crystal & symmetry & system & theory & remark & result & expt. \\
\hline
Na2HgSnCl6 & R3 & - & PET-OMat-S (machine-learned potential) & - & formation energy -1.36 eV/atom & - \\
6H-ZnS & - & - & HSE06@PBE & - & calculated smallest direct gap 3.433 eV & band gap 3.84 eV (6H) \\
Hf2CoAl3 & P63/mmc, No. 194 & - & DFT-PBEsol & - & bulk modulus 140 GPa & - \\
SrTiB4 & P6/mmm, No. 191 & - & DFT-r2SCAN & - & density of states within about 0.2 eV of the Fermi level 0.324 states/eV per atom & - \\
Hf2Mn3Ir & R-3m, No. 166 & 120° magnetically ordered state & DFT-PBEsol & - & lattice constant a 4.845 Å; lattice constant c 12.72 Å; density 13.76 g/cm³; mean distance to the nearest neighbour 2.587 Å & - \\
ZrTa6C7 & C2/m, No. 12 & +1% biaxial strain parallel to (001) & DFT-PBEsol & - & volume 11.3 Å³/atom & - \\
BeBr2 & Ibam, No. 72 & - & r²SCAN+D3(BJ) & - & volume 26.4 Å³/atom & volume 26.77 Å³/atom (diffraction) \\
Ni2Cu & P-3m1, No. 164 & -1.5% biaxial strain parallel to (0001) & revTPSS & - & volume 10.4 Å³/atom & - \\
TaP & I41md & +2% uniaxial strain along [001] & DFT-PBEsol & - & energy relative to the unstrained cell 4.102 meV/atom; uniaxial stress, positive in tension 4.155 GPa & - \\
BaLa2Ir & R-3m, No. 166 & - & DFT-PBEsol & - & volume 38.5 Å³/atom & - \\
VSb3N5 & Cm, No. 8 & - & MACE-MPA-0 (machine-learned potential) & - & volume 16.2 Å³/atom & - \\
NbRu8 & I4/mmm, No. 139 & - & OFR2 & - & density of states within about 0.2 eV of the Fermi level 1.111 states/eV per atom & - \\
ordered Mg0.25Hg0.75S0.5Se0.5 & R3m, No. 160 & in the unit cell of MgCd3S2Se2 & DFT-PBEsol & - & shear modulus (Hill average) 14.07 GPa; Young's modulus (Hill average) 39.11 GPa; elastic constant C11 83.51 GPa; elastic constant C12 49.74 GPa; elastic constant C13 44.74 GPa; elastic constant C33 88.23 GPa & - \\
Sc5Bi4Te & Immm, No. 71 & - & DFT-r2SCAN & - & formation energy -0.96 eV/atom & - \\
beta-Li3TaO4 & - & under 2.5 GPa & DFT-r2SCAN & doubtful & hole mass (harmonic mean over directions) 1.824 m_e & - \\
La2GaTe & P4/mmm & - & DFT-PBEsol & - & bulk modulus 57 GPa & - \\
V3Pt5 & Cmmm, No. 65 & - & DFT-HSE06 & - & calculated band gap 0.00 eV & - \\
TiFeCoSi & P4222, No. 93 & - & DFT-r2SCAN & - & density of states within about 0.4 eV of the Fermi level 0.393 states/eV per atom; spin polarisation near the Fermi level 71.16 %; largest spin moment on one atom 0.791 μB & - \\
Ta6WSi & Pm-3 & - & DFT (LDA) & - & density of states within about 0.2 eV of the Fermi level 0.787 states/eV per atom & - \\
beta-HgS & F-43m, No. 216 & -0.75% biaxial strain parallel to (001) & DFT-HSE06 & doubtful: the k-mesh, or the interpolation on it, may be too coarse & energy relative to the unstrained cell 0.968 meV/atom; mean in-plane stress, positive in tension -0.454 GPa & - \\
CrPd2Ni & I-4m2, No. 119 & - & DFT-PBEsol & - & density of states within about 0.4 eV of the Fermi level 1.225 states/eV per atom; largest spin moment on one atom 2.427 μB & - \\
L21 Ni2CuSn & - & [110]–[001] shear strain: +1.5% & DFT-r2SCAN & - & mean distance to the nearest neighbour 2.541 Å; shortest distance from Ni to its first shell of neighbours 2.538 Å; longest distance from Ni to its first shell of neighbours 2.586 Å & - \\
Pt2NiZn & I4/mmm, No. 139 & opposite spins on successive (110) layers & DFT-HSE06 & doubtful: it includes the strain energy of another functional's geometry & energy relative to the ferromagnetic start 59.86 meV per Ni atom & - \\
Hf2ZrSe4Te2 & P-3m1, No. 164 & - & DFT (LDA) & - & density of states within about 0.2 eV of the Fermi level 0.204 states/eV per atom & - \\